First-principles data

rock-salt sodium bromide (Fm-3m) (+0.75% biaxial strain in the (111) plane) was studied in GW (G₀W₀@PBE), where its theoretical bandgap equals 6.43 eV. In experiments on unstrained NaBr (Fm-3m), the band gap is 7.1 eV.

Within PBE+D3(BJ), TlGaS2 (P-6m2) is found to have a Hill-averaged shear modulus G_H of 16.47 GPa, an E_Hill of 41.80 GPa, a stiffness matrix element C11 of 77.11 GPa, a stiffness matrix element C12 of 23.78 GPa and a stiffness matrix element C13 of 12.30 GPa.

orthorhombic zirconium niobium nitride ZrNb2N3 (Immm) (on the lattice of TaNb2N3) was studied in WC, where its theoretical bandgap equals 0.00 eV.

Within MACE-MPA-0 (machine-learned potential), tetragonal nickel indium arsenide Ni6InAs (P4/mmm) (remark: without LO-TO splitting) is found to have an ω_max(Γ) of 241 1/cm.

Within SevenNet-l3i5 (machine-learned potential), hexagonal NaCu2 intermetallic (P6/mmm) is found to have a volume per atom of 15.7 Å³ per atom.

rhombohedral nickel titanate (R3c) (-1% biaxial strain in the (0001) plane) was studied in PBE, where its net spin moment equals 0.00 μB/atom. As measured, unstrained NiTiO3 (R-3) has a saturation moment per atom of 0.446 μB (in a saturating field, 1.5 K, pulsed-field magnetisation).

Within MACE-MPA-0 (machine-learned potential), AgMn4O8 (R-3m) (+2.4% uniaxial strain along [11-20]) is found to have a strain energy of -2.483 meV/atom and a uniaxial stress σ (positive in tension) of 2.536 GPa.

A two-dimensional (2D) nanosheet of ordered In0.5Ga0.5Te was studied in PBE, where its CBM effective mass equals 0.13 m₀.

Within PBEsol, tetragonal PbSiGe2 (P-4m2) (on the lattice of SnSiGe2) is found to have a N(E) within ~0.2 eV of E_F of 0.080 states/eV per atom, a Hill-averaged shear modulus G_H of 28.72 GPa, an E_Hill of 75.74 GPa, a stiffness matrix element C11 of 113.9 GPa, a stiffness matrix element C12 of 41.55 GPa and a stiffness matrix element C13 of 55.21 GPa.

hexagonal tungsten tin selenide WSnSe4 (P-6m2) (on the lattice of WSnS4) was studied in HSE06, where its theoretical bandgap equals 0.00 eV.

Within PBE, BaSc2TiO6 (R32) is found to have a formation enthalpy of -3.04 eV/atom.

Within RPBE, cubic CoPt intermetallic (Pm-3m) is found to have a net spin moment of 1.17 μB/atom. In experiments on CoPt (P4/mmm), the saturation moment per atom is 1.2 μB (magnetization).